{"formula": "ordered Hf0.5Zr0.5NbO4", "sg": "I-42m", "case": "Hf(Nb) (q = 0), 24-site supercell", "xc": "DFT-PBEsol", "average outward movement of the atoms coordinating the defect site [Å]": 0.002, "largest host-atom relaxation distance [Å]": 0.082}
{"formula": "AlN", "sg": "Fm-3m", "case": "(110) surface, 7.2 Å film", "xc": "HSEsol", "E_vac − E_VBM [eV]": 5.33, "measured": "AlN (P63mc): ionisation energy = 9.5 eV (air-exposed epitaxial film, unchanged after sputter and anneal, synchrotron ARUPS)"}
{"formula": "ordered Mg0.5Zn0.5SiO3", "sg": "R3", "xc": "MACE-MPA-0 (machine-learned potential)", "modulus of rigidity (Hill average) [GPa]": 100.1, "VRH-averaged elastic modulus E [GPa]": 248.8, "maximum phonon frequency at Γ (simulation cell) [cm^-1]": 789.6, "excess enthalpy over a mechanical mixture of R32 ZnSiO3 and R32 MgSiO3 [meV atom⁻¹]": -10.28, "ν_VRH": 0.242, "polycrystalline P-wave velocity [km s⁻¹]": 8.171}
{"formula": "Sc2In", "sg": "P63/mmc", "xc": "DFT-PBEsol", "a [Å]": 4.982, "unit-cell parameter c [Å]": 6.190, "mass density [g/cm³]": 5.111, "average nearest-neighbor distance ⟨dNN⟩ [Å]": 2.949, "separation of the closest pair of atoms [Å]": 2.876, "measured": "a = 5.05, c = 6.3 Å (powder)"}